Calculated properties

Q: What does DFT (r2SCAN) give for rock-salt TaC (Fm-3m)?
A: The density of states within about 0.4 eV of the Fermi level is 0.302 states/eV per atom, the Drude plasma energy (mean over directions) is 8.433 eV and the resistivity times mean free path, ρλ (mean over directions) is 7.005 10⁻¹⁶ Ω m².
Experimentally, it has a plasma energy of 7.9 eV (fit to optical phase data).

Task: estimate the DFT-PBE result for Ti3AlGe (Pm-3m).
Answer: volume 20.4 Å³ per atom

Q: What does mBJ give for cubic GaAs (under +1.5% shear between [110] and [001])?
A: The computed smallest direct gap is 1.381 eV.
Experimentally, unstrained GaAs (sphalerite, F-43m) has a band gap of 1.42 eV (298 K).

Q: What does DFT (r2SCAN) give for tetragonal Al5 Ru1 Ti2 (P4/mmm)?
A: The formation energy is -0.39 eV per atom.